Computed values

[MACE-MPA-0 (machine-learned potential)] Mg4S3Te (P3m1, no. 156): single-crystal elastic constant C44 = 13.79 GPa, ν_VRH = 0.353, longitudinal sound velocity v_l (polycrystalline) = 5.126 km s⁻¹, isotropic aggregate V_S = 2.441 km s⁻¹, θ_D from elastic constants = 276.5 K
[SevenNet-0 (machine-learned potential)] CaSrSn2O6 (P4/mmm, no. 123): single-crystal elastic constant C44 = 66.59 GPa, ν_VRH = 0.268, longitudinal sound velocity v_l (polycrystalline) = 6.649 km s⁻¹, isotropic aggregate V_S = 3.745 km s⁻¹, θ_D from elastic constants = 518.8 K
[MACE-MPA-0 (machine-learned potential)] GdLaSi4 (I-4m2): single-crystal elastic constant C44 = 47.35 GPa, ν_VRH = 0.290, longitudinal sound velocity v_l (polycrystalline) = 5.056 km s⁻¹, isotropic aggregate V_S = 2.747 km s⁻¹, θ_D from elastic constants = 334.2 K
[PBEsol] Hf2Pd (I4/mmm, no. 139): single-crystal elastic constant C44 = 79.91 GPa, ν_VRH = 0.319, longitudinal sound velocity v_l (polycrystalline) = 4.118 km s⁻¹, isotropic aggregate V_S = 2.123 km s⁻¹, θ_D from elastic constants = 266.6 K
[optB88-vdW] BaAuInAs2 (P3m1) (remark: doubtful): single-crystal elastic constant C44 = 8.34 GPa, ν_VRH = 0.362, longitudinal sound velocity v_l (polycrystalline) = 3.080 km s⁻¹, isotropic aggregate V_S = 1.432 km s⁻¹, θ_D from elastic constants = 156.2 K
[PBEsol+D3(BJ)] fcc Mg: single-crystal elastic constant C44 = 30.68 GPa, ν_VRH = 0.310, longitudinal sound velocity v_l (polycrystalline) = 5.861 km s⁻¹, isotropic aggregate V_S = 3.076 km s⁻¹, θ_D from elastic constants = 368.6 K [measured: Mg (P63/mmc): Poisson's ratio 0.29 (>99% pure), longitudinal speed of sound 5.77 km/s (ultrasonic), transverse speed of sound 3081 m/s (polycrystal, 298 K, as-extruded, textured, shear polarised along transverse direction, ultrasonic pulse); Mg (phase not stated): Debye temperature 320 K (calorimetric, non-cubic crystal, approximate average value, specific heat)]
[MACE-MPA-0 (machine-learned potential)] GaAl2N3 (P3m1, no. 156): single-crystal elastic constant C44 = 95.04 GPa, ν_VRH = 0.252, empirically predicted hardness H_V = 16.44 GPa, longitudinal sound velocity v_l (polycrystalline) = 8.870 km s⁻¹, isotropic aggregate V_S = 5.109 km s⁻¹, θ_D from elastic constants = 759.6 K
[MACE-MPA-0 (machine-learned potential)] GeSb7 (R3m): single-crystal elastic constant C44 = 5.05 GPa, ν_VRH = 0.367, longitudinal sound velocity v_l (polycrystalline) = 2.834 km s⁻¹, isotropic aggregate V_S = 1.298 km s⁻¹, θ_D from elastic constants = 138.2 K
[PBEsol] wurtzite HgSe (P63mc) (remark: doubtful): single-crystal elastic constant C44 = 11.26 GPa, ν_VRH = 0.383, longitudinal sound velocity v_l (polycrystalline) = 2.925 km s⁻¹, isotropic aggregate V_S = 1.273 km s⁻¹, θ_D from elastic constants = 139.2 K [measured: HgSe (F-43m): Poisson's ratio 0.361 (isotropic average of measured elastic constants), Debye temperature 151 K (from elastic constants, 10 MHz pulse-echo elastic constants)]
[PET-MAD-S 1.6 (machine-learned potential)] AuCu2AsSe4 (P-42m): single-crystal elastic constant C44 = 16.96 GPa
[PET-OMat-S (machine-learned potential)] FeCoNi6 (P4/mmm): single-crystal elastic constant C44 = 130.2 GPa, ν_VRH = 0.273, longitudinal sound velocity v_l (polycrystalline) = 5.796 km s⁻¹, isotropic aggregate V_S = 3.240 km s⁻¹, θ_D from elastic constants = 484.3 K
[PET-OMAD-S (machine-learned potential)] Sn2ZnSeTe2 (P-3m1, no. 164): single-crystal elastic constant C44 = 20.92 GPa
[MACE-MPA-0 (machine-learned potential)] Pt4AgCuIn2 (P4/mmm): single-crystal elastic constant C44 = 62.53 GPa
[PET-OMat-S (machine-learned potential)] Ta3Nb4Ru7 (P4mm, no. 99): single-crystal elastic constant C44 = 62.24 GPa
[GFN1-xTB (tight binding)] BN (P-6m2): single-crystal elastic constant C44 = 0.39 GPa
[MACE-MPA-0+D3(BJ) (machine-learned potential)] BiIn2GaO6 (R3, no. 146): single-crystal elastic constant C44 = 52.36 GPa, ν_VRH = 0.328, longitudinal sound velocity v_l (polycrystalline) = 5.185 km s⁻¹, isotropic aggregate V_S = 2.626 km s⁻¹, θ_D from elastic constants = 375.0 K
[MACE-MPA-0 (machine-learned potential)] ZnSiCl6 (R-3): single-crystal elastic constant C44 = 8.87 GPa, ν_VRH = 0.315, longitudinal sound velocity v_l (polycrystalline) = 3.633 km s⁻¹, isotropic aggregate V_S = 1.886 km s⁻¹, θ_D from elastic constants = 224.3 K
[MACE-MPA-0 (machine-learned potential)] MgCdAlGa3S8 (R3m, no. 160): single-crystal elastic constant C44 = 24.21 GPa, ν_VRH = 0.342, longitudinal sound velocity v_l (polycrystalline) = 5.587 km s⁻¹, isotropic aggregate V_S = 2.737 km s⁻¹, θ_D from elastic constants = 337.1 K
[PET-OMAD-S (machine-learned potential)] α-GeTe: single-crystal elastic constant C44 = 41.10 GPa, ν_VRH = 0.224, longitudinal sound velocity v_l (polycrystalline) = 3.467 km s⁻¹, isotropic aggregate V_S = 2.069 km s⁻¹, θ_D from elastic constants = 229.8 K [measured: Poisson's ratio 0.25 (rhombohedral, ceramic, 300 K, derived from ultrasonic sound velocities), longitudinal speed of sound 3437 m/s, transverse speed of sound 1.8 km/s (polycrystal, resonant ultrasound spectroscopy), Debye temperature 215.3 K (rhombohedral, ceramic, 300 K, from elastic constants, derived from ultrasonic sound velocities)]
[SevenNet-l3i5 (machine-learned potential)] WNbCrN3 (R32, no. 155): single-crystal elastic constant C44 = 54.18 GPa, ν_VRH = 0.351, longitudinal sound velocity v_l (polycrystalline) = 6.077 km s⁻¹, isotropic aggregate V_S = 2.911 km s⁻¹, θ_D from elastic constants = 452.2 K
[PET-OMAD-S+D3(BJ) (machine-learned potential)] BaHfS3 (P4mm, no. 99): single-crystal elastic constant C44 = 34.86 GPa, ν_VRH = 0.259, longitudinal sound velocity v_l (polycrystalline) = 5.036 km s⁻¹, isotropic aggregate V_S = 2.870 km s⁻¹, θ_D from elastic constants = 331.5 K
[PET-OMat-S (machine-learned potential)] Ru4Ir3 (R-3m, no. 166): single-crystal elastic constant C44 = 179.8 GPa, ν_VRH = 0.233, longitudinal sound velocity v_l (polycrystalline) = 5.949 km s⁻¹, isotropic aggregate V_S = 3.508 km s⁻¹, θ_D from elastic constants = 479.1 K
[EAM (force field)] hcp Ru, at 4 GPa: single-crystal elastic constant C44 = 191.5 GPa [measured: Ru (hcp, P63/mmc) at ambient pressure: C44 180.6 GPa]
[PET-OMat-S (machine-learned potential)] ScBi2RuO6 (R3): single-crystal elastic constant C44 = 57.01 GPa, ν_VRH = 0.327, longitudinal sound velocity v_l (polycrystalline) = 4.601 km s⁻¹, isotropic aggregate V_S = 2.333 km s⁻¹, θ_D from elastic constants = 327.6 K
[PET-MAD-S 1.6 (machine-learned potential)] wurtzite BP (P63mc): single-crystal elastic constant C44 = 133.6 GPa
[PET-MAD-S 1.6 (machine-learned potential)] SbBPAs (R3m, no. 160): single-crystal elastic constant C44 = 7.13 GPa, ν_VRH = 0.306
[PET-OMAD-S (machine-learned potential)] HfTiMoN3 (P3m1, no. 156): single-crystal elastic constant C44 = 158.8 GPa, ν_VRH = 0.364, longitudinal sound velocity v_l (polycrystalline) = 5.997 km s⁻¹, isotropic aggregate V_S = 2.771 km s⁻¹, θ_D from elastic constants = 427.9 K
[PBE] InGaAlAs3 (P3m1, no. 156): single-crystal elastic constant C44 = 29.83 GPa
[PBEsol] face-centered cubic Au: single-crystal elastic constant C44 = 38.34 GPa, ν_VRH = 0.430, longitudinal sound velocity v_l (polycrystalline) = 3.326 km s⁻¹, isotropic aggregate V_S = 1.165 km s⁻¹, θ_D from elastic constants = 152.6 K [measured: C44 42 GPa (fcc, 298 K), Poisson's ratio 0.44 (fcc), longitudinal speed of sound 3.24 km/s (approximate), transverse speed of sound 1200 m/s (293 K, hard drawn), Debye temperature 165 K (fcc)]
[PET-OMat-S (machine-learned potential)] GaAl2P3 (I-4m2, no. 119): single-crystal elastic constant C44 = 61.39 GPa
[PBE] CdZnO2 (P-4m2, no. 115): single-crystal elastic constant C44 = 39.84 GPa, ν_VRH = 0.385, longitudinal sound velocity v_l (polycrystalline) = 4.897 km s⁻¹, isotropic aggregate V_S = 2.115 km s⁻¹, θ_D from elastic constants = 292.2 K
[PBE] CsCl-type LaHg (Pm-3m, no. 221): single-crystal elastic constant C44 = 24.51 GPa, ν_VRH = 0.358, longitudinal sound velocity v_l (polycrystalline) = 2.754 km s⁻¹, isotropic aggregate V_S = 1.296 km s⁻¹, θ_D from elastic constants = 139.7 K